First-principles data

Calculations on marcasite iron ditelluride in Pnnm with DFT (LDA) (remark: doubtful) yield an electronic DOS in a window of about ±0.2 eV centered on the Fermi energy of 0.128 states/eV per atom.
Calculations on ordered In₀.₅Ga₀.₅N in Pmn2₁ with PET-OMat-S+D3(BJ) (machine-learned potential) yield an average volume per atom of 13.5 Å³/atom.
With DFT (r2SCAN), we obtain for CuAu₃ in Pm3̄m a unit-cell edge length a of 4.013 Å, a crystal density of 16.81 g/cc, a nearest-neighbor distance averaged over all atoms of 2.838 Å and a shortest nearest-neighbor distance of 2.838 Å. When it is measured, a = 4.088 Å (diffraction).
With DFT (PBE), we obtain for the (110) GeNiSi surface in F4̄3m (t_film = 5.9 Å) a vacuum work function of 4.83 eV.
Calculations on Sb substituting for Si in Cd2GeSiO6 in R3 (1 in 4) with DFT (r2SCAN) (remark: doubtful) yield a substitution energy of 5.13 eV.
With DFT (PBEsol), we obtain for a neutral vacancy on the indium sublattice in ordered In₀.₅Ga₀.₅AlO₃ in R3 (supercell size: 40 atoms, reference: pure elements) a formation enthalpy of 7.96 eV.
With DFT (r2SCAN), we obtain for Ti2RuCN2 in Imm2 an average volume per atom of 9.9 Å³/atom.
Calculations on a silver atom occupying a palladium lattice site in Pd₂SrAs₂ in I4/mmm (25% Ag substitution) with DFT (r2SCAN) yield a unit-cell edge length a of 4.400 Å, a cell parameter along the c axis of 10.54 Å, a ⟨d_NN⟩ (dopant site, 4-fold coordination) of 2.645 Å and a lattice volume change on a per-atom basis of 2.332 %.
With rev-vdW-DF2, we obtain for a sheet of FeI2 in P-3m1 (4 layers) (remark: not the ground state) an electronic DOS in a window of about ±0.2 eV centered on the Fermi energy of 1.105 states/eV per atom, a spin polarization around the Fermi energy of -96.73 % and a maximum local spin moment of 3.361 μ_B.
Calculations on a (0001) surface slab of alumina (thickness ~13 Å, In replacing the outermost Al atoms) with DFT (r2SCAN) yield a theoretical direct gap E_g,dir of 2.463 eV.
Calculations on Al₄NiPt₃ in R3 with BLYP (remark: doubtful) yield an electronic DOS in a window of about ±0.4 eV centered on the Fermi energy of 0.198 states/eV per atom.
With DFT (PBEsol), we obtain for the (112̄0) ordered Hg₀.₅Cd₀.₅S₀.₅Te₀.₅ surface in P3m1 (t_film = 8.7 Å) an ionization potential (IP) of 5.40 eV.
With PBE0@PBE, we obtain for the (100) surface of SnSiO4 in Pmn21 (7.4 Å film) a theoretical direct gap E_g,dir of 2.983 eV.
Calculations on a nanosheet of WSSe in R3m (3 layers thick) with RPBE (remark: doubtful) yield an average electron effective mass of 0.66 mₑ.
Calculations on the (100) surface of CsAg3S2 in C2/m (21.9 Å film) with PBE+D4 yield an ionization potential (IP) of 3.96 eV.
With DFT (PBEsol), we obtain for the (11-20) surface of delta-WN in P-6m2 (8.5 Å film) an electronic DOS in a window of about ±0.2 eV centered on the Fermi energy of 0.534 states/eV per atom.
With SevenNet-l3i5 (machine-learned potential), we obtain for HfGeSi₂O₈ in C222 an average volume per atom of 10.6 Å³/atom.
With DFT (PBEsol), we obtain for the (001) surface of rock-salt ScN in Fm-3m (4.5 Å film) an electron affinity (EA) of 3.01 eV.
Calculations on the (100) tetragonal hafnium oxide surface (t_film = 5.4 Å) with PBE+rVV10L yield an electron affinity (EA) of 2.33 eV. In experiments on HfO2 (phase not stated), the electron affinity is 2.5 eV.
Calculations on Y2AgAuTi4O12 in Pm with hybrid DFT (HSE06) (remark: doubtful: it includes the strain energy of another functional's geometry) yield a mixing enthalpy with respect to Pmn21 YAuTi₂O₆ and Pmn21 YAgTi₂O₆ of 7.086 meV atom⁻¹.
With PET-OMat-S (machine-learned potential), we obtain for the (11-20) surface of NiPt in R-3m (5.3 Å film) a surface energy of 2.24 J m-2.
With hybrid DFT (HSE06), we obtain for a nanosheet of carbon in R3̄m (3 layers thick) (remark: doubtful) a vacuum work function of 4.34 eV. In experiments on C (graphene monolayer, P63/mmc), the work function is 4.4 eV (monolayer, UPS).
Calculations on the (010) vanadium pentoxide surface in Pmmn (t_film = 17.4 Å) with DFT (r2SCAN) (remark: doubtful: it includes the strain energy of another functional's geometry) yield a surface energy of 0.61 J m-2.
Calculations on corderoite (Hg₃S₂Cl₂) with r2SCANh yield a theoretical largest gap near E_F of 3.110 eV and a theoretical HOMO-LUMO gap of 3.110 eV. When Hg3S2Cl2 (I213) is measured, the band gap is 2.56 eV (indirect).